C12H10CuN12 (space group #2), -0.75% equibiaxial strain in (001) by HSE06+D3(BJ) → calculated energy band gap 3.76 eV
Nb2NiAl3 (space group #166) by GGA-PBEsol → K_0 168 GPa
Nb3Cr2Mo3 (space group #71) by GGA-PBEsol → calculated energy band gap 0.00 eV
Zn4S3Se (space group P3m1) by r2SCAN meta-GGA → calculated energy band gap 2.27 eV
SrPbHf2O6 (space group #51), Pmma-type order, 67% pairs of dissimilar atoms by r2SCAN meta-GGA → average volume per atom 13.7 Å³ per atom
SnSi3 (space group P-4m2) by SCAN+rVV10 → E_f 0.14 eV per atom
MgScPt4Ga2 (space group Amm2) by WC → DOS within ~0.2 eV of E_F 0.339 states/eV per atom
β-BaCu2S2, -0.75% uniaxial strain parallel to [110] by vdW-DF-cx (remark: without LO-TO splitting) → highest Γ-point phonon frequency 298 cm⁻¹
GaAl3P2As2 (space group #5) by SevenNet-l3i5 (machine-learned potential) → E_f -0.53 eV per atom
Au5Cu3 (space group #107), pressure: 8 GPa by MACE-MPA-0 (machine-learned potential) → average volume per atom 15.1 Å³ per atom
CO2 (space group P42/mnm) by DFT-LDA → elastic constant C33 31.93 GPa, elastic constant C44 14.40 GPa, polycrystalline Poisson's ratio ν (Hill average) 0.289 [observed: CO2 (Pa-3): Poisson's ratio = 0.26 (80 K)]
CaAu5Si2 (space group #71), -0.5% uniaxial strain parallel to [010] by HSE12s+SOC → DOS within ~0.2 eV of E_F 0.264 states/eV per atom